Within r2SCAN0, monoclinic ScPO4 (space group P2/c) is found to have a theoretical direct band gap of 6.916 eV.
Within r2SCAN+D3(BJ), rhombohedral Te2Se (space group R3m) ((0001) biaxial strain, ε = -2%) is found to have a theoretical direct band gap of 0.885 eV.
Within DFT-HSE06, MgAl2Se4 (space group Fd-3m) is found to have a theoretical direct band gap of 2.670 eV.
monoclinic ordered Sc0.375In0.375Al0.25N (space group P2/m) (-3% strain applied along the [010] axis) was studied in DFT-HSE06, where its theoretical direct band gap equals 3.398 eV.
Within DFT-HSE06, cubic TiNH (space group F-43m) is found to have a theoretical direct band gap of 1.417 eV.
monoclinic sodium lanthanum tantalum oxide (NaLa2TaO6) (space group P21/c) ((010) biaxial strain, ε = -0.8%) was studied in DFT-HSE06, where its theoretical direct band gap equals 5.880 eV, its strain energy equals 0.922 meV atom⁻¹ and its average in-plane stress (tensile positive) equals -1.348 GPa.
Within BEEF-vdW, tetragonal Ag2SbAlTe4 (space group I-4) is found to have a theoretical direct band gap of 1.073 eV.
Within r2SCAN+D4, tetragonal ordered Mg0.5Cd0.25Zn0.25Se (space group P-4m2) is found to have a theoretical direct band gap of 2.237 eV.
Within DFT-HSE06, monoclinic strontium hafnium sulfide (Sr2Hf3S8) (space group C2/m) (under an applied pressure of 2 GPa) is found to have a theoretical direct band gap of 2.667 eV.
monoclinic ordered Sn0.5Ge0.5Se0.5Te0.5 (space group P21/m) was studied in DD-PBE0 (remark: doubtful: the step to a band edge, which was taken from another method's bands, may not hold here), where its theoretical direct band gap equals 0.678 eV.
Within HSEsol, ilmenite-type ZnGeO3 (space group R-3) is found to have a theoretical direct band gap of 4.507 eV.
Within DFT-HSE06, Cs4AuHCl2 (space group P2/m) (+1% uniaxial strain along [010]) is found to have a theoretical direct band gap of 3.340 eV, a strain energy of 0.157 meV atom⁻¹ and a σ (uniaxial, tension positive) of 0.114 GPa.
hexagonal lithium niobium telluride (LiNbTe2) (space group P63/mmc) was studied in optB88-vdW, where its theoretical direct band gap equals 0.924 eV.
Within DFT-r2SCAN, tetragonal ordered Sc0.5Ga0.5N (space group P4mm) (in the ScAlN2 lattice) is found to have a theoretical direct band gap of 0.745 eV.
Within DFT-r2SCAN, rhombohedral potassium rubidium beryllium arsenide (K3RbBeAs2) (space group R3m) (in the K3RbBeP2 lattice) is found to have a theoretical direct band gap of 1.556 eV.
tetragonal silver cadmium iodide (Ag2CdI4) (space group P-42m) was studied in DFT-HSE06, where its theoretical direct band gap equals 2.858 eV.
Within DD-RSH-CAM, monoclinic calcium indium chloride (CaIn2Cl4) (space group C2/m) is found to have a theoretical direct band gap of 4.818 eV.
tetragonal Ca3BeN2O (space group P4/mmm) was studied in PBE0+SOC, where its theoretical direct band gap equals 3.049 eV.
Within B3PW91, hexagonal WSi2 (space group P6222) (+2% biaxial strain in the (10-10) plane) is found to have a theoretical direct band gap of 1.448 eV.
orthorhombic barium bismuth indium sulfide (Ba2BiInS5) (space group Cmc21) was studied in DFT-PBEsol, where its theoretical direct band gap equals 1.759 eV.
Within DFT-HSE06, trigonal ordered Si0.5Ge0.5 (space group P3m1) is found to have a theoretical direct band gap of 1.073 eV.
triclinic In2BAlSb2P2 (space group P1) was studied in DFT-HSE06, where its theoretical direct band gap equals 0.948 eV and its m_h* (harmonic average over directions) equals 0.153 m_e.
Ag2HgGeS2Te2 (space group C2) (-3% uniaxial strain along [010]) was studied in DFT (LDA) (remark: doubtful: the gap is so narrow that the bands may be crossed or inverted), where its theoretical direct band gap equals 0.139 eV.
orthorhombic AgCd2InSe2S2 (space group Fmm2) (in the NaCd2InSe2S2 lattice) was studied in DFT-PBEsol, where its theoretical direct band gap equals 0.227 eV.
trigonal lanthanum silver cadmium antimonide (LaAgCdSb2) (space group P3m1) was studied in DFT-HSE06, where its theoretical direct band gap equals 0.987 eV.
In experiments on YTaO4 (C2/c) at ambient pressure, the optical gap is 5.0 eV (single crystal, absorption edge from Tauc plots of polarized transmittance). Within DFT-r2SCAN, fergusonite YTaO4 (space group C2/c) (under an applied pressure of 4.5 GPa) is found to have a theoretical direct band gap of 4.804 eV.
In experiments on unstrained MoTe2 (P63/mmc), the smallest direct gap is 1.03 eV (room-temperature photoluminescence). 2H-MoTe2 (+1% strain applied along the [11-20] axis) was studied in M08-HX, where its theoretical direct band gap equals 3.309 eV.
Within DFT (LDA), monoclinic Pb6S3SeTe2 (space group C2/m) is found to have a theoretical direct band gap of 0.385 eV.
trigonal GaB2NP2 (space group P3m1) was studied in DFT-r2SCAN, where its theoretical direct band gap equals 1.306 eV.
Within DD-PBE0, monoclinic potassium lead selenide (K2Pb2Se3) (space group C2/m) is found to have a theoretical direct band gap of 2.158 eV.
In the lab, unstrained GeO2 (rutile, P42/mnm) shows a band gap of 4.68 eV (10 K, optical absorption). rutile GeO2 (+1% strain applied along the [110] axis) was studied in DFT-HSE06, where its theoretical direct band gap equals 3.713 eV.
Within DFT-HSE06, trigonal Li3Ag2AuAt6 (space group P31m) is found to have a theoretical direct band gap of 1.785 eV.